Within AM05, europium gold antimonide (EuAuSb) in P63/mmc is found to have a magnetic moment of 2.33 μB per atom. In the lab, it shows a saturation moment per atom of 2.273 μB (single crystal, in a saturating field, in the basal plane, Isothermal magnetization at 2 K).
Within BLYP, Ta4AlC3 in P63/mmc is found to have an E_f of -0.45 eV per atom.
inverse spinel NiFe2O4 in Imma was studied in r2SCAN+rVV10, where its cohesive energy per atom equals 5.36 eV per atom.
wittichenite (BiCu3S3) was studied in revPBE, where its volume per atom equals 20.9 Å^3/atom. In the lab, BiCu3S3 (P212121) shows a volume of 19.26 Å³/atom (diffraction).